Simulation summary

compound	space group	system	experimental value	functional	remark	result
InTe	R3m	sheet, 1 layer	InTe (P63/mmc): band gap = 2.1 eV (film, 1 layer, scanning tunnelling spectroscopy)	RPBE+D3	-	calculated smallest direct gap 1.562 eV
vacancy-ordered double perovskite caesium hexachloroplumbate(IV)	-	(111)-oriented surface, 18.8 Å thick	-	RPBE+D3(BJ)	doubtful: it includes the strain energy of another functional's geometry	surface energy γ 0.2 J m⁻²
Hf3S5Se	Cm, monoclinic	freestanding sheet, 1-layer-thick film	-	PBE+D3(BJ)	-	m_h* (harmonic average over directions) 0.230 m0
Mg5ZnS2Se3Te	Pm, monoclinic	-	-	r2SCAN meta-GGA	-	atomic volume 25 Å3/atom
LiMg3Ag4	Im-3m	neutral Mg vacancy, 32-atom cell	-	DFT (PBE)	-	mean radial displacement of the defect's first coordination shell (positive outward) -0.103 Å; maximum change in position of a host atom 0.107 Å
GaBi (gallium bismide)	P4/nmm, tetragonal	(001)-oriented surface, 14.1 Å thick	-	DFT (PBEsol)	-	average distance from each atom to its closest neighbor 2.910 Å; slab thickness between the outermost nuclei 12.84 Å; shortest interatomic distance d_min 2.871 Å
4H-stannic sulfide	-	-	-	DFT-LDA	-	m_h* (harmonic average over directions) 0.800 m0
SnPbS2	P4/mmm, tetragonal	-	SnPbS2 (Pnma): optical gap = 1.05 eV	vdW-DF-cx	-	calculated bandgap 0.0 eV
TiTaAl4	P2/m, monoclinic	(100)-oriented surface, 12.1 Å thick	-	DFT (PBE)	-	density of electronic states g(E) within roughly 0.2 eV on either side of the Fermi level 0.457 states/eV per atom
MnP-type nickel monogermanide	-	(010)-oriented surface, 6.9 Å thick	-	DFT-LDA	-	density of electronic states g(E) within roughly 0.4 eV on either side of the Fermi level 0.501 states/eV per atom
LaSi2TaO8	I-4m2, tetragonal	(100)-oriented surface, 6.9 Å thick	-	DFT (PBEsol)	-	CBM depth below vacuum 4.0 eV
AsP2N5	Cm, monoclinic	-	-	DFT (PBEsol)	-	m_h* (harmonic average over directions) 1.127 m0; modulus of rigidity (Hill average) 91.19 GPa; polycrystalline Young's modulus (Hill) 214.3 GPa; highest Γ-point phonon frequency of the simulation cell 1118 1/cm; E_mix (ref. P3N5 and As3N5, both Imm2) 4.917 meV atom⁻¹; Hill-averaged Poisson ratio 0.175
ordered Ga0.75Al0.25N	P3m1, trigonal	neutral v(N) defect (site 4 of 4), supercell of 32 atoms	-	DFT (PBE)	-	mean radial displacement of the defect's first coordination shell (positive outward) -0.054 Å; maximum change in position of a host atom 0.074 Å
CaCo2As2	I4/mmm, tetragonal	-	c = 10.273 Å (ThCr2Si2-type collapsed tetragonal, x-ray diffraction)	DFT (PBE)	-	a-axis length 4.020 Å; c-axis length 10.28 Å
HfMoN2	P-6m2, hexagonal	(11-20)-oriented surface, 9.0 Å thick	-	DFT (PBE)	-	work function 2.8 eV
W2MoGe3Si3	Cm	-	-	rev-vdW-DF2	-	calculated bandgap 0.0 eV